Task: estimate the MS1 result for HfGeO₄ (space group I4₁/amd, No. 141).
Answer: mean atomic volume 11.6 Å³ per atom
When HfGeO4 (I41/a) is measured, the volume is 10.34 Å³/atom (diffraction).

Q: What does vdW-DF3-opt2 give for CuAl2-type Zr₂Fe?
A: The mean atomic volume is 18.2 Å³ per atom.
Experiment gives it a volume of 19.01 Å³/atom (diffraction).

Q: What does DFT-PBEsol give for La₂Hf₂O₇ (space group C2/m, No. 12)?
A: The Hill shear modulus is 24.71 GPa, the Hill-averaged Young's modulus is 68.78 GPa, the Voigt-Reuss-Hill Poisson ratio ν_VRH is 0.392, the longitudinal sound speed in the polycrystalline material is 4.676 km s⁻¹ and the transverse sound velocity v_t of the polycrystalline aggregate is 1.973 km s⁻¹.

Q: What does DFT (r2SCAN) give for 3R-CuGaO₂ (+1% biaxial strain in (101̄0), no Poisson relaxation) (remark: without LO-TO splitting)?
A: The highest optical phonon frequency at Γ is 700 cm⁻¹.
When unstrained CuGaO2 (rhombohedral delafossite, R-3m) is measured, the highest zone-centre phonon is 729 cm⁻¹ (Raman spectroscopy).

Q: What does hybrid DFT (HSE06) give for RbKPdBr₄ (space group Pmmm, No. 47) (at 1.5 gigapascals)?
A: The frequency of the lowest Γ-point optical mode (negative values denote imaginary frequencies) is 57.68 cm⁻¹.

Q: What does DFT-PBEsol give for Ti4C2AsSe (space group P-6m2)?
A: The electronic DOS in a window of about ±0.2 eV centered on the Fermi energy is 0.462 states/eV per atom, the Hill shear modulus is 111.1 GPa, the Hill-averaged Young's modulus is 276.8 GPa, the elastic constant C11 is 286.9 GPa, the elastic constant C12 is 122.0 GPa and the elastic constant C13 is 123.1 GPa.

Q: What does DFT-PBEsol give for HfZnGa₂ (space group P4/mmm, No. 123)?
A: The bulk resistivity at room temperature is 8.4 μΩ·cm.

Task: estimate the PBEsol+D3(BJ) result for Ga7P2As3Sb2 (space group R3m).
Answer: computed band-gap energy 0.00 eV

Q: What does r2SCAN+D3(BJ)-ATM give for Sc4In2AlN7 (space group R3m)?
A: The computed lowest direct bandgap is 2.121 eV.

Task: estimate the BLYP result for FeIr₃ (space group R3̄m, No. 166).
Answer: electronic DOS in a window of about ±0.4 eV centered on the Fermi energy 1.279 states/eV per atom, DOS spin polarization near E_F 19.19 % and largest atomic spin magnetic moment 2.608 μ_B

Q: What does MACE-MPA-0 (machine-learned potential) give for Hf₂Ti₂C (space group P3̄m1, No. 164)?
A: The mean atomic volume is 17.0 Å³ per atom.

Q: What does DFT (r2SCAN) give for RbRaF6 (space group Pm-3) (+2% uniaxial strain along [001], other dimensions held)?
A: The electronic DOS in a window of about ±0.2 eV centered on the Fermi energy is 1.408 states/eV per atom, the strain energy is 1.159 meV per atom and the tension-positive uniaxial stress is 0.844 GPa.

Task: estimate the r2SCAN+D4 result for NaCd₂InSe₄ (space group I4̄2m, No. 121).
Answer: CBM effective mass 0.15 mₑ

Task: estimate the DFT (r2SCAN) result for TaNb2 (space group Fd-3m).
Answer: heat of formation 0.11 eV per atom

Task: estimate the optB88-vdW result for Au₂AgCoIn₂ (space group P4̄m2, No. 115) (remark: not the ground state; doubtful: it includes the strain energy of another functional's geometry).
Answer: heat of formation 0.12 eV per atom

Task: estimate the hybrid DFT (HSE06) result for Rh₄SiP (space group R3̄m, No. 166).
Answer: frequency of the lowest Γ-point optical mode (negative values denote imaginary frequencies) 151.0 cm⁻¹

Task: estimate the DFT-PBEsol result for Ni₈Al₃B (space group P422, No. 89).
Answer: electronic DOS in a window of about ±0.4 eV centered on the Fermi energy 0.725 states/eV per atom, Hill shear modulus 40.00 GPa, Hill-averaged Young's modulus 111.1 GPa, elastic constant C11 237.3 GPa, elastic constant C12 197.2 GPa and elastic constant C13 113.8 GPa

Task: estimate the DFT (r2SCAN) result for TiAl₃N₄ (space group Pm3̄m, No. 221).
Answer: electronic DOS in a window of about ±0.4 eV centered on the Fermi energy 0.168 states/eV per atom, Hill shear modulus 215.0 GPa, Hill-averaged Young's modulus 512.2 GPa, highest zone-center phonon frequency of the computed cell 697.8 cm⁻¹, E_mix (ref. AlN and TiN, both Fm3̄m) 171.1 meV per atom and Voigt-Reuss-Hill Poisson ratio ν_VRH 0.191

Q: What does DFT-PBEsol give for LuAlO3 (space group R3c)?
A: The mean atomic volume is 10.0 Å³ per atom.

Q: What does MS1 give for BaS (space group R3m, No. 160)?
A: The mean atomic volume is 33.3 Å³ per atom.
When BaS (Fm-3m) is measured, the volume is 32.58 Å³/atom (diffraction).

Task: estimate the PBEsol+SOC result for CaRuO4 (space group I41/a) (-0.5% biaxial strain in the (001) plane).
Answer: largest atomic spin magnetic moment 0.972 μ_B and magnitude of the largest atomic orbital magnetic moment 0.052 μ_B

Q: What does PET-OMat-S (machine-learned potential) give for Ti6IrBi (space group Pm-3) (+1% biaxial strain in the (001) plane)?
A: The frequency of the lowest Γ-point optical mode (negative values denote imaginary frequencies) is 94.64 cm⁻¹.

Task: estimate the PET-OMAD-S (machine-learned potential) result for Ti3Mo2Rh (space group P4/mmm).
Answer: B_0 173 GPa

Q: What does PET-MAD-S 1.6 (machine-learned potential) give for Ru₃Ge₂ (space group P3̄m1, No. 164) (remark: without LO-TO splitting)?
A: The highest optical phonon frequency at Γ is 275 cm⁻¹.

Q: What does optPBE-vdW give for MgV₂I₆ (space group C2/m, No. 12)?
A: The largest atomic spin magnetic moment is 2.642 μ_B.

Task: estimate the hybrid DFT (HSE06) result for CdMgZnSSe₂ (space group Cc, No. 9) (+0.75% axial strain in the [010] direction).
Answer: computed band-gap energy 2.66 eV

Q: What does hybrid DFT (HSE06) give for SiGe₉ (space group I4̄m2, No. 119)?
A: The heat of formation is 0.01 eV per atom.

Task: estimate the DFT-PBEsol result for Ba2SiO4 (space group Fddd).
Answer: frequency of the lowest Γ-point optical mode (negative values denote imaginary frequencies) 35.40 cm⁻¹, relative permittivity ε_r (electronic contribution, averaged over directions) 3.387 and polarization-averaged long-wavelength refractive index 1.840
Experiment gives Ba2SiO4 (Pnma) a refractive index of 1.81 (at 589 nm, least principal value).

Q: What does DFT-PBEsol give for Ac₂SH₄ (space group R3̄m, No. 166)?
A: The θ_D from elastic constants is 309.1 K.

Task: estimate the HISS result for Ti3Cu4 (space group I4/mmm) (+1% uniaxial strain along [001]).
Answer: electronic DOS in a window of about ±0.2 eV centered on the Fermi energy 0.305 states/eV per atom, DOS spin polarization near E_F 4.67 %, largest atomic spin magnetic moment 0.703 μ_B, strain energy 0.601 meV per atom and tension-positive uniaxial stress 1.403 GPa
In experiments on unstrained Ti3Cu4 (I4/mmm), the ordered moment is 0.17 μB (single crystal, for Ti, 5 K, single-crystal neutron diffraction).

Task: estimate the DFT (LDA) result for Mg4Ga2AsPN8 (space group Pm).
Answer: mean atomic volume 11.3 Å³ per atom

Task: estimate the HISS result for FeC₂N₂S₂ (space group C2/m, No. 12) (+1.5% axial strain in the [100] direction) (remark: not the ground state).
Answer: largest atomic spin magnetic moment 3.505 μ_B
In experiments on unstrained FeC2N2S2 (C2/m), the ordered moment is 4.95 μB (for Fe, 10 K, neutron powder diffraction).